First-principles data

| compound | symmetry | system | functional | remark | result | expt. |
|---|---|---|---|---|---|---|
| Be2Zn3S3Te2 | R3m, #160 | - | r²SCAN | - | direction-averaged hole mass m_h (harmonic mean) 0.320 mₑ | - |
| TiFe4Ir | F-43m, #216 | [001] axis strained uniaxially by +1.2% | rVV10 | - | density of states within about 0.2 eV of the Fermi energy 1.223 states/eV per atom; spin polarisation near the Fermi level -23.71 %; largest atomic spin magnetic moment 1.851 μB; MCA energy (positive for easy-axis anisotropy) -0.015 meV atom⁻¹; MAE per unit volume (positive for easy-axis anisotropy) -0.192 MJ/m³; orbital moment of the most magnetic element 0.094 μB | - |
| Ba4MgO5 | I4/m, #87 | - | MACE-MPA-0 (machine-learned potential) | without LO-TO splitting | ω_max(Γ) 344 cm-1 | - |
| BaFe4O7 | P63/m, #176 | - | SevenNet-0 (machine-learned potential) | not the ground state | average volume per atom 14.0 Å³/atom | volume 13.27 Å³/atom (diffraction) |